DFT results

## zincblende BP
HSE06@PBE results
calculated direct band gap: 4.323 eV
expt.: BP (F-43m): smallest direct gap = 4.25 eV (film, photo- and electroreflectance)

## Ba2PI (space group R-3m)
PBEsol results
calculated direct band gap: 1.124 eV

## GaP, (001)-plane biaxial strain: +2.4%, cell clamped out of plane
SCAN results
calculated direct band gap: 1.674 eV
expt.: unstrained GaP (F-43m): smallest direct gap = 2.77 eV (E0 transition)

## zincblende AlP (space group F-43m), (001) in-plane biaxial strain of -0.5%
revPBE+D3 results
calculated direct band gap: 3.530 eV
expt.: unstrained AlP (zincblende, F-43m): smallest direct gap = 3.62 eV (300 K, excitonic gap, photoluminescence)